DFT results

[DFT (r2SCAN)] La2Rh2CuGe3 (lanthanum rhodium copper germanide) [Amm2], (001)-oriented surface, Ge termination above 2 Rh, Ge and La and, on the other side, La termination above Ge and Cu: mean surface energy = 1.18 J/m², mean tensile surface stress averaged over directions = 0.6 N/m
[r2SCAN+rVV10 with HSE06 band edges] indium(III) bromide (InBr3) [R-3], substitutional tin on the indium site, defect formation energy minimized over growth conditions: formation energy with Fermi level at valence band top (charge +1) = -1.24 eV, formation energy with Fermi level at valence band top (charge 0) = 0.90 eV, formation energy with Fermi level at valence band top (charge -1) = 3.36 eV
[DFT (r2SCAN)] LaNiO3 (lanthanum nickel oxide) [Pnma]: volume = 11.3 Å³/atom [experimental value: LaNiO3 (R-3c): volume = 11.25 Å³/atom (diffraction)]
[r2SCAN+rVV10 with HSE06 band edges] C32H22F10N2O6 [P-1], substitutional sulfur on the fluorine site, on the 2i (0.26, 0.74, 0.56) site: zero phonon line (hole capture at charge -1) = 2.18 eV, relaxation energy (hole capture at charge -1) = 0.23 eV, mean phonon energy (hole capture at charge -1) = 105 meV, classical barrier to nonradiative capture (hole capture at charge -1) = 4.19 eV, emission peak if radiative (hole capture at charge -1) = 1.95 eV, emission width at 300 K (hole capture at charge -1) = 0.37 eV